Computed values

Task: estimate the DFT (r2SCAN) result for ordered GdGa₀.₁₂₅Al₀.₈₇₅O₃ (space group P1̄).
Answer: net magnetic moment 0.00 μB per atom

Q: What does r²SCAN+U+rVV10 give for Mn₇Sb₁₀O₁₈I₈ (space group P1̄)?
A: The shear modulus is 14 GPa and the Young's modulus is 35 GPa.

Q: What does DFT (r2SCAN) give for the (001) surface of Ruddlesden-Popper SrLa2Al2O7 (space group I4/mmm)?
A: The ionization potential is 4.25 eV.

Q: What does hybrid DFT (HSE06) give for LiZn₂AlSe₄ (lithium zinc aluminum selenide) (space group I4̄2m)?
A: The theoretical least direct gap is 3.10 eV.

Q: What does DFT (r2SCAN) give for interstitial He in Cu3Si (space group P63/mmc)?
A: The binding energy of one added He atom is -4.09 eV, the volume that one added He atom takes up is 14.3 Å³ and the change of the cell's net moment with one He atom added is 0.00 μB.

Q: What does DFT (r2SCAN) give for the (211) intermetallic Ti₆AuSn surface (space group Pm3̄)?
A: The surface energy is 1.92 J/m².

Q: What does DFT (r2SCAN) give for interstitial Cl in Zr4CN3 (space group R-3m) (remark: with one N atom pushed out of its site, with the framework broken)?
A: The binding energy of one added Cl atom is -5.37 eV.

Q: What does a learned potential, on slabs that it relaxed and DFT didn't give for LaTa2Ge2 (space group I4/mmm)?
A: The mean surface energy of the equilibrium shape, from slabs that a learned potential relaxed and DFT didn't is 2.02 J/m², the share of the equilibrium shape on its main form of face, from slabs that a learned potential relaxed and DFT didn't is 32.2 %, the flatness of the equilibrium shape, from slabs that a learned potential relaxed and DFT didn't is 1.19, the elongation of the equilibrium shape, from slabs that a learned potential relaxed and DFT didn't is 1 and the sphericity of the equilibrium shape, from slabs that a learned potential relaxed and DFT didn't is 0.96.

Q: What does the study of a defect (r²SCAN, against HSE06's band edges) give for Oᵢ in Ca₅Zr₃F₂₂ (calcium zirconium fluoride) (space group P2₁2₁2)?
A: The defect's formation energy in mid-gap, under the growth that favours it is 3.57 eV and the interstitial's formation energy in mid-gap, from its element is 2.47 eV.

Task: estimate the hybrid DFT (HSE06) result for Mg4Ti5OsO16 (space group P1).
Answer: theoretical band gap 2.00 eV

Q: What does DFT (r2SCAN) give for the (10-17) surface of Pd3Ag4 (space group R-3m)?
A: The surface energy is 1.15 J/m².

Q: What does revTPSS give for Sc₃GeN₂ (space group P6₃/mmc)?
A: The net magnetic moment is 0.00 μB per atom.

Q: What does r²SCAN+U give for CrP₂O₇ (space group P2₁)?
A: The energy of a vacancy of O in a face is 0.37 eV.

Q: What does DFT (r2SCAN) give for the (210) facet of ScWSi (scandium tungsten silicide) (space group Pnma)?
A: The work function is 4.35 eV.

In the lab, ZrO2 (phase not stated) shows an electron affinity of 2.5 eV.
Q: What does r²SCAN+rVV10 give for the (210) surface of ZrO2 (space group Pca21)?
A: The semilocal electron affinity is 2.44 eV and the semilocal ionisation energy is 6.84 eV.

Q: What does DFT (r2SCAN) give for the (100) facet of HfZr₅N₃ (hafnium zirconium nitride) (space group Cmmm)?
A: The surface energy is 2.20 J/m².

Task: estimate the r²SCAN, harmonic result for CsLaCdSe₃ (cesium lanthanum cadmium selenide) (space group Cmcm).
Answer: lowest optical phonon at Γ (negative if imaginary) by r2SCAN 30 cm⁻¹, highest phonon at Γ without the LO shift by r2SCAN 198 cm⁻¹, lowest phonon among the waves that double the cell (negative if imaginary) by r2SCAN 10 cm⁻¹, most imaginary phonon (negative, or 0 if there is none) by r2SCAN 0 cm⁻¹, top of the phonon spectrum by r2SCAN 208 cm⁻¹ and mean phonon frequency by r2SCAN 104 cm⁻¹

Q: What does DFT (r2SCAN) give for Cu2CdSiS4 (space group I-42m)?
A: The formation energy is -0.65 eV per atom.

Task: estimate the r²SCAN+U+rVV10 result for NiSnB₂O₆ (space group R3̄).
Answer: formation energy -2.20 eV per atom

Task: estimate the the study of a defect (r²SCAN, against HSE06's band edges, with one trapped carrier's self-interaction removed) result for Ge_S in ordered ZnSe₀.₈₇₅S₀.₁₂₅ (space group F4̄3m).
Answer: defect's formation energy in mid-gap, under the growth that favours it 2.17 eV and defect's formation energy in mid-gap on its cheapest site, under the growth that favours it 2.17 eV

Q: What does hybrid DFT (HSE06) give for Al₂SiS (space group I4̄2d)?
A: The net magnetic moment is 0.00 μB per atom.

In the lab, LaAlO3 (phase not stated) shows a static permittivity of 25 (at microwave frequencies).
Task: estimate the hybrid DFT (HSE06) result for cubic lanthanum aluminate.
Answer: static dielectric constant 34.4

Q: What does DFT (r2SCAN) give for ScSiS3 (space group P-31m)?
A: The volume is 22.4 Å³ per atom.

Task: estimate the a hybrid's calculation of manganese's light (HSE06 ΔSCF on r²SCAN+U's structure, scaled to measurement) result for Ca₅Ga₆O₁₄ (calcium gallium oxide) (space group Cmc2₁).
Answer: energy of Mn²⁺'s emission 1.939 eV

Task: estimate the r²SCAN+rVV10 result for the (001) facet of RbSnS₄ (rubidium tin sulfide) (space group P2₁/c).
Answer: surface energy 0.31 J/m²

Task: estimate the DFT (r2SCAN) result for intermetallic La₁₁Ni₄In₉ (space group Cmmm).
Answer: shear modulus 27 GPa and Young's modulus 70 GPa

Task: estimate the the study of adsorption in HSE06 (starting from r²SCAN's structures) result for the (011) alpha-copper(II) orthovanadate surface.
Answer: adsorption energy of H2O by HSE06 -0.68 eV

Q: What does DFT (r2SCAN) give for Zn₂Co₃O₈ (zinc cobalt oxide) (space group P6₃mc)?
A: The density is 5.70 g/cm³, the energy above competing phases is 47 meV/atom and the cohesive energy is 4.36 eV/atom.

Q: What does optB88-vdW give for 2H-TaSe2 (space group P63/mmc)?
A: The formation energy is -0.82 eV per atom.

Task: estimate the DFT (r2SCAN) result for the (111) intermetallic PrEuPd₄ surface (space group F4̄3m).
Answer: surface energy 1.28 J/m²

Task: estimate the r²SCAN+rVV10 result for Cr₃TiTe₈ (chromium titanium telluride) (space group P3̄m1).
Answer: volume 26.4 Å³ per atom

Q: What does DFT (r2SCAN) give for La2BiTe (space group I41/amd)?
A: The theoretical band gap is 0.00 eV.